Simulation summary

cubic Sr2RuAlO6 (space group Fm-3m) / HSE12s (remark: not the ground state; without LO-TO splitting) / highest optical phonon frequency at Γ 867 cm-1
rhombohedral ordered W0.2Mo0.8 (space group R-3m) / PET-OMat-S (machine-learned potential) (remark: without LO-TO splitting) / highest optical phonon frequency at Γ 229 cm-1
orthorhombic In2GaBSb2As2 (space group Pmm2), cell parameters taken from In2GaBSb2P2 / PBEsol (remark: without LO-TO splitting) / highest optical phonon frequency at Γ 558 cm-1
tetragonal CdSe (space group P42/mnm) / bond-order (force field) (remark: without LO-TO splitting) / highest optical phonon frequency at Γ 242 cm-1
rhombohedral ordered In0.6Ga0.4As (space group R3m), +3% (0001) biaxial strain / SevenNet-l3i5 (machine-learned potential) (remark: without LO-TO splitting) / highest optical phonon frequency at Γ 222 cm-1; vs experiment: unstrained In0.6Ga0.4As (alloy, F-43m): highest zone-centre phonon = 255 cm⁻¹ (far-infrared reflectivity)
rhombohedral CoPt3Al4 (space group R3), at 6 gigapascals / EAM (force field) (remark: without LO-TO splitting) / highest optical phonon frequency at Γ 340 cm-1
tetragonal BaFe2C2 (space group I4/mmm), -3% (001) biaxial strain / SOGGA (remark: without LO-TO splitting) / highest optical phonon frequency at Γ 660 cm-1
NbPtAl2 (space group P4/mmm) / optB88-vdW (remark: without LO-TO splitting) / highest optical phonon frequency at Γ 326 cm-1
Ba3Ti2O7 (space group Fmm2), -1.5% uniaxial strain along [010] / PBEsol (remark: without LO-TO splitting) / highest optical phonon frequency at Γ 639 cm-1
triclinic TaVO5 (space group P-1) / PET-MAD-S 1.6 (machine-learned potential) (remark: without LO-TO splitting) / highest optical phonon frequency at Γ 923 cm-1
orthorhombic Sr2Ru2NiIrAs4 (space group C222), -2.4% (010) biaxial strain / PET-OMat-S (machine-learned potential) (remark: without LO-TO splitting) / highest optical phonon frequency at Γ 280 cm-1
rhombohedral RaSnF6 (space group R-3), at 6 gigapascals / PBEsol (remark: without LO-TO splitting) / highest optical phonon frequency at Γ 571 cm-1
cubic RuPtGaAl (space group F-43m) / N12 (remark: without LO-TO splitting) / highest optical phonon frequency at Γ 274 cm-1
orthorhombic ordered Hg0.5Cd0.5Se (space group Pmc21) / AM05 (remark: without LO-TO splitting) / highest optical phonon frequency at Γ 193 cm-1
Sc2Te (space group I4/mmm), +3% biaxial strain in the (001) plane, other dimensions held / r2SCAN (remark: without LO-TO splitting) / highest optical phonon frequency at Γ 264 cm-1
cubic Cs2PdH6 (space group Fm-3m), at 3 gigapascals / PBEsol+D3(BJ) (remark: without LO-TO splitting) / highest optical phonon frequency at Γ 1985 cm-1